Computed values

[r²SCAN] TaNb5P6 (Amm2): average volume per atom = 16.0 Å³ per atom
[PET-OMat-S (machine-learned potential)] cubic TaRu₃ (Pm3̄m, no. 221): average volume per atom = 14.8 Å³ per atom
[PBEsol] tetragonal Mn₇Pd₉ (I4/mmm, no. 139) (remark: not the ground state): average volume per atom = 14.4 Å³ per atom
[r²SCAN] orthorhombic Ni₂CuIn₅ (Imm2, no. 44): average volume per atom = 19.7 Å³ per atom
[MS2] tetragonal MgRu₂CoC (P4/mmm, no. 123): average volume per atom = 12.1 Å³ per atom
[PBEsol] Nb4Mo3Ru (Pmmm), +1% biaxial strain in the (001) plane: average volume per atom = 16.2 Å³ per atom
[SCAN] Sb4GaN4As (I-4m2): average volume per atom = 18.2 Å³ per atom
[r²SCAN] cubic ordered Zr₀.₅Ti₀.₅Co (Fm3̄m, no. 225), -1.6% biaxial strain in the (111) plane: average volume per atom = 14.7 Å³ per atom
[SevenNet-l3i5 (machine-learned potential)] tetragonal CrPt₆Mn (P4/mmm, no. 123): average volume per atom = 15.2 Å³ per atom
[r²SCAN] monoclinic CaIn₂SiO₆ (Cc, no. 9), -2.4% biaxial strain in the (001) plane: average volume per atom = 12.7 Å³ per atom
[PBEsol] tetragonal ordered Cd₀.₅Hg₀.₅Se (P4/mmm, no. 123): average volume per atom = 22.5 Å³ per atom
[PBEsol] trigonal BaTiTe₃ (P3m1, no. 156): average volume per atom = 32.4 Å³ per atom
[PBEsol] cubic Ba₂IrPdO₆ (Fm3̄m, no. 225) (remark: doubtful): average volume per atom = 13.3 Å³ per atom
[SOGGA] tetragonal Pt₃In (I4/mmm, no. 139): average volume per atom = 15.9 Å³ per atom [expt.: Pt3In (Pm-3m): volume 15.86 Å³/atom (diffraction)]
[EAM (force field)] orthorhombic W₃Mo₄ (Fmm2, no. 42), at 6 GPa: average volume per atom = 15.5 Å³ per atom
[EAM (force field)] rhombohedral TiMo₃ (R3̄m, no. 166), +3% biaxial strain in the (11-20) plane: average volume per atom = 16.6 Å³ per atom
[LDA] vacancy-ordered double perovskite rubidium hexachlorotellurate (Fm3̄m, no. 225): average volume per atom = 26.6 Å³ per atom [expt.: volume 29.77 Å³/atom (diffraction)]
[AM05] tetragonal Al₄BP₅ (I4̄m2, no. 119): average volume per atom = 18.8 Å³ per atom
[rigid-ion Morse (force field)] monoclinic ordered Ge₀.₂₅Si₀.₇₅O₂ (P2/m, no. 10): average volume per atom = 8.6 Å³ per atom
[r2SCAN+D3(BJ)] orthorhombic CuO₂F (C222₁, no. 20): average volume per atom = 10.2 Å³ per atom
[TPSS] ScHfTaO6 (P-31c): average volume per atom = 12.2 Å³ per atom
[CHGNet 0.3.0 (machine-learned potential)] CuPt-ordered GaP₀.₅As₀.₅, at 2 GPa: average volume per atom = 21.4 Å³ per atom
[r²SCAN] monoclinic BaSnCuSe₃ (P2₁/m, no. 11), +1% biaxial strain in the (010) plane: average volume per atom = 27.5 Å³ per atom
[PET-OMat-S (machine-learned potential)] trigonal zinc diarsenide (ZnAs₂) (P3̄m1, no. 164): average volume per atom = 19.9 Å³ per atom [expt.: ZnAs2 (P21/c): volume 23.29 Å³/atom (diffraction)]